Simulation summary

potassium tetraoxorhenate(VII) (KReO4) [#15], Cs atom occupying a K lattice site, 1 in every 4 substituted by HSE06 -> computed widest gap near the Fermi level 5.465 eV, computed gap between filled and empty levels 5.465 eV
Ca2Bi2Se5 [P-3m1], Cd substituting for Bi, 1 in 8 by HSE06+D3(BJ) -> computed widest gap near the Fermi level 1.446 eV, computed gap between filled and empty levels 0.000 eV
GaAl3As4 [R3m], neutral Ga-on-Al antisite (site 1 of 3), under -2% of biaxial strain in the (0001) plane ({111} on the underlying cubic axes), 32-atom cell by HSE06@PBE -> computed widest gap near the Fermi level 1.841 eV, computed gap between filled and empty levels 1.841 eV [experiment: undoped Ga0.25Al0.75As (alloy, F-43m): band gap 2.0 eV (300 K, indirect, Schottky barrier photoresponse)]
NaH3O2 [#61], neutral Na vacancy defect, 48 atoms per supercell by HSE06+D3(BJ) -> computed widest gap near the Fermi level 5.197 eV, computed gap between filled and empty levels 0.171 eV, net spin moment of the cell 1 μB
TiSn2O4 [#135], Ca atom occupying a Sn lattice site, 1 in every 8 substituted by HSE06 -> computed widest gap near the Fermi level 1.524 eV, computed gap between filled and empty levels 1.524 eV [experiment: TiSn2O4 (P42/mbc): optical gap 1.5 eV (roughly, the onset of the photovoltage, at an unstated temperature, by surface photovoltage spectroscopy, on a powder)]
CaC2N2S2 [#2] by r²SCAN -> computed widest gap near the Fermi level 3.826 eV, computed gap between filled and empty levels 3.826 eV
antiperovskite SnCa3O by HISS -> computed widest gap near the Fermi level 0.715 eV, computed gap between filled and empty levels 0.715 eV
Zn2BeS3 [#44], Cu atom occupying a Be lattice site, 1 in every 5 substituted by DSH (remark: doubtful) -> computed widest gap near the Fermi level 3.583 eV
Ga3Al4N7 [R-3m], In substituting for Ga (site 1 of 2), 11.1% In by LDA -> computed widest gap near the Fermi level 2.388 eV, computed gap between filled and empty levels 2.388 eV
Tl3CO3F [#176], Ge atom occupying a C lattice site, 1 in every 4 substituted by HSE06 -> computed widest gap near the Fermi level 3.439 eV, computed gap between filled and empty levels 3.439 eV
CuMg5O6 [#12], Au atom occupying a Cu lattice site, 1 in every 4 substituted by HSE06 (remark: doubtful) -> computed widest gap near the Fermi level 2.329 eV
IrPbKH6 [#156], neutral K vacancy defect, 72 atoms per supercell by GGA-PBEsol (remark: doubtful: the moment doesn't fit the electron count, so bands are partly filled on this k-mesh) -> computed widest gap near the Fermi level 0.919 eV, computed gap between filled and empty levels 0.000 eV
potassium aurate(III) (KAuO2) [#63] by r²SCAN -> computed widest gap near the Fermi level 1.885 eV, computed gap between filled and empty levels 1.885 eV
La2GeBr2 [#164], neutral Br on the La site, 35 atoms per supercell by HSE06+D3(BJ) -> computed widest gap near the Fermi level 0.360 eV, computed gap between filled and empty levels 0.360 eV
Al3Sc4N7 [#12] by HSE06 -> computed widest gap near the Fermi level 1.753 eV, computed gap between filled and empty levels 1.753 eV
SnTa2O6 [#15], Si atom occupying a Sn lattice site, 1 in every 4 substituted by HSEsol -> computed widest gap near the Fermi level 1.972 eV, computed gap between filled and empty levels 1.972 eV